crystal & space group & case & functional & remark & result & experiment \\
\hline
Ag3Au3H4F2 & #8 & - & PET-MAD-S 1.6 (machine-learned potential) & without LO-TO splitting & maximum zone-center phonon frequency (no LO-TO splitting) 1911 cm-1 & - \\
LaYTa2O8 & #3 & +2.4% isotropic strain within the (001) plane & DD-RSH-CAM & - & calculated lowest direct band-gap energy E_dir 7.060 eV & - \\
Nb3Au & Cmmm & - & r2SCAN+rVV10 & - & volume per atom 17.8 A^3/atom & Nb3Au (Pm-3n): volume 17.66 Å³/atom (diffraction) \\
CaSn2S3 & P-3m1 & - & DFT-PBEsol & - & volume per atom 23.7 A^3/atom & - \\
Hf2ZrS2Se4 & #156 & - & MACE-MPA-0 (machine-learned potential) & doubtful: it includes the strain energy of another functional's geometry & heat of formation -1.41 eV atom⁻¹ & - \\
Nb3W2Mo & #10 & - & DFT-r2SCAN & - & avg. 1NN shell distance (Nb site) 2.955 Å & - \\
Sc4Ge2Br3Cl & #8 & - & rev-vdW-DF2 & - & volume per atom 24.2 A^3/atom & - \\
ZnV2O6 & Amm2 & +2% biaxial strain in the (001) plane & DFT-r2SCAN & without LO-TO splitting & maximum zone-center phonon frequency (no LO-TO splitting) 1080 cm-1 & unstrained ZnV2O6 (C2/m): highest zone-centre phonon 914 cm⁻¹ (powder, Raman) \\